First-principles data

Task: estimate the r²SCAN result for hexagonal Ir$_{6}$HfSi$_{4}$ [P-6m2].
Answer: unit-cell parameter a 6.962 Å and unit-cell parameter c 3.762 Å

Task: estimate the r²SCAN result for $\mathrm{Mn_{Cu}}$ in tetragonal Cu$_{2}$AgPS$_{4}$ [I-42m] (1 in 8).
Answer: unit-cell parameter a 5.514 Å, unit-cell parameter c 9.802 Å, mean dopant–neighbour distance over the 4 closest atoms 2.341 Å and volumetric strain based on volume per atom 1.110 %

Task: estimate the rMS-RPBEl result for the (100) surface of Cd2ZnSeTe2 [Cmc21] (19.8 Å film).
Answer: calculated band gap 1.43 eV

Q: What does PBEsol+DMFT give for rhombohedral ZrCrCN [R3m] (remark: not the ground state)?
A: The long-time d-shell moment in the paramagnet (maximum over sites) is 2.348 μB and the highest instantaneous on-site magnetic moment of the d electrons is 2.781 μB.

Task: estimate the LC-ωPBE result for $\mathrm{Na_{Si}}$ in alpha-quartz silicon(IV) oxide (11.1% Na) (remark: doubtful: the cell isn't fully relaxed).
Answer: calculated max. energy gap near E$_{F}$ 8.420 eV, calculated HOMO-LUMO energy gap ΔE$_{HL}$ 8.420 eV, total spin magnetic moment of the cell 1 μB and maximum local spin moment 0.416 μB
Measurements on undoped SiO2 (quartz, P3121) find a band gap of 9.0 eV (approximate).

Q: What does RS-DDH give for $\mathrm{Mn_{Co}}$ in hexagonal CoAuO$_{2}$ [P6$_{3}$/mmc] (1 in 8)?
A: The calculated max. energy gap near E$_{F}$ is 0.334 eV, the calculated HOMO-LUMO energy gap ΔE$_{HL}$ is 0.000 eV, the total spin magnetic moment of the cell is 4 μB and the maximum local spin moment is 3.741 μB.

Q: What does PBEsol give for tetragonal NiPd$_{5}$ [P4/mmm] (remark: without LO-TO splitting)?
A: The ω$_{max}$(Γ) is 246 cm-1.

Task: estimate the r²SCAN result for Ca2IrPt3Al4 [C222].
Answer: near-Fermi-level density of states (DOS, window half-width ≈ 0.4 eV) 0.388 states/eV per atom

Task: estimate the WC result for orthorhombic Rh$_{11}$CdTa$_{4}$ [Amm2] (close pair) (remark: doubtful: it includes the strain energy of another functional's geometry).
Answer: pair interaction energy (negative = attractive) -0.186 eV

Task: estimate the PET-OMat-S+D3(BJ) (machine-learned potential) result for rhombohedral GaCoCr$_{2}$O$_{6}$ [R3].
Answer: bulk modulus K 207 GPa

Q: What does r²SCAN give for the (110) surface of TiMnFeAl [F-43m] (4.1 Å film) (remark: doubtful)?
A: The magnetic moment is 0.89 μB per atom.

Task: estimate the r2SCAN+rVV10 result for the (11-20) surface of ZnAlAsS [R3m] (7.8 Å film) (remark: doubtful: it includes the strain energy of another functional's geometry).
Answer: surface energy per unit area 0.77 J/m^2

Task: estimate the HSE06 result for the (100) surface of Mg6CuZn [I4/mmm] (11.0 Å film) (remark: doubtful: it includes the strain energy of another functional's geometry).
Answer: surface energy per unit area 0.78 J/m^2

Q: What does r²SCAN give for orthorhombic Pb$_{2}$CsCl$_{5}$(100) surface [Immm] (6.5 Å film)?
A: The calculated band gap is 3.41 eV.
In the lab, bulk Pb2CsCl5 (I4/mcm) shows an optical gap of 4.46 eV (powder, diffuse reflectance onset).

Q: What does r²SCAN give for the (110) surface of Sc2RuCo [Fm-3m] (8.8 Å film)?
A: The surface energy per unit area is 2.14 J/m^2.

Task: estimate the BEEF-vdW result for monoclinic Pt$_{4}$La$_{3}$Ge$_{2}$ [C2/m].
Answer: near-Fermi-level density of states (DOS, window half-width ≈ 0.2 eV) 0.665 states/eV per atom

Task: estimate the LDA result for $\mathrm{Ru_{Ir}}$ in trigonal IrGe$_{4}$ [P3$_{1}$21] (1 in 6).
Answer: near-Fermi-level density of states (DOS, window half-width ≈ 0.4 eV) 0.267 states/eV per atom

Task: estimate the r²SCAN result for $\mathrm{Hg_{In}}$ in tetragonal InLa$_{2}$Ge$_{2}$ [P4/mbm] (1 in 6).
Answer: near-Fermi-level density of states (DOS, window half-width ≈ 0.4 eV) 0.432 states/eV per atom

Task: estimate the AM05 result for $\mathrm{Sb_{Sn}}$ in stannite copper manganese tin selenide (1 in 4).
Answer: near-Fermi-level density of states (DOS, window half-width ≈ 0.4 eV) 0.210 states/eV per atom, spin polarization near the Fermi level 25.50 %, total spin magnetic moment of the cell 18.92 μB and maximum local spin moment 4.445 μB

Q: What does vdW-DF3-opt1 give for the (100) surface of MgZn2Se3 [I-4m2] (4.0 Å film)?
A: The ionization potential (IP) is 6.14 eV.

Task: estimate the PBEsol result for a neutral Pt-on-Zn antisite in Fe2Pt9Zn [P4/mmm] (48-atom cell, from the pure elements).
Answer: energy of formation 1.40 eV

Q: What does r²SCAN give for monoclinic Co$_{5}$Ir$_{2}$(001) surface [C2/m] (11.2 Å film)?
A: The surface energy per unit area is 2.46 J/m^2.

Task: estimate the HSEsol result for F substituting for C in Zr2C [C2/m] (1 in 12).
Answer: near-Fermi-level density of states (DOS, window half-width ≈ 0.4 eV) 0.496 states/eV per atom

Q: What does OFR2 give for K3B6O10Cl [R3m]?
A: The calculated max. energy gap near E$_{F}$ is 5.464 eV and the calculated HOMO-LUMO energy gap ΔE$_{HL}$ is 5.464 eV.

Task: estimate the r2SCAN+SOC result for neutral $\mathrm{Pt_{Y}}$ in tetragonal BiPt$_{2}$Y$_{2}$ [P4/mbm] (30-atom cell, from the pure elements) (remark: doubtful: it includes the strain energy of another functional's geometry).
Answer: energy of formation 3.11 eV

Task: estimate the r²SCAN result for $\mathrm{Re_{Ge}}$ in stannite ZnCu$_{2}$GeTe$_{4}$ (1 in 5).
Answer: unit-cell parameter a 6.017 Å, unit-cell parameter c 11.98 Å, mean dopant–neighbour distance over the 4 closest atoms 2.560 Å and volumetric strain based on volume per atom -0.481 %

Q: What does N12-SX give for rhombohedral TiMgN$_{2}$(10-10) surface [R-3m] (3.5 Å film)?
A: The calculated E$_{g}$^dir is 1.820 eV.

Task: estimate the PET-OMat-S (machine-learned potential) result for neutral $\mathrm{V_{K}}$ in tetragonal AuKSe$_{2}$ [P4/mbm] (32-atom cell, from the pure elements).
Answer: energy of formation 2.57 eV

Q: What does HSE06 give for $\mathrm{Rh_{Si}}$ in orthorhombic dimagnesium silicate [Cmc2$_{1}$] (1 in 6)?
A: The calculated max. energy gap near E$_{F}$ is 2.130 eV, the calculated HOMO-LUMO energy gap ΔE$_{HL}$ is 1.821 eV, the total spin magnetic moment of the cell is 1 μB and the maximum local spin moment is 0.582 μB.
When undoped Mg2SiO4 (forsterite, Pnma) is measured, the band gap is 8.4 eV (single crystal).

Q: What does BEEF-vdW give for $\mathrm{Sb_{Po}}$ in cubic CuRa$_{2}$PoO$_{6}$ [Fm-3m] (1 in 4) (remark: doubtful: it includes the strain energy of another functional's geometry)?
A: The substitution energy is -1.36 eV.

Task: estimate the r²SCAN result for the (010) surface of TiMo8 [C2/m] (4.4 Å film).
Answer: mean nearest-neighbor separation 2.542 Å, film thickness (nucleus to nucleus) 2.373 Å and minimum atomic pair distance r$_{min}$ 2.510 Å

Q: What does HSE06 give for $\mathrm{Sb_{Mg}}$ in tetragonal MgCs$_{3}$H$_{5}$ [I4/mcm] (1 in 4) (remark: doubtful: it includes the strain energy of another functional's geometry)?
A: The substitution energy is 2.60 eV.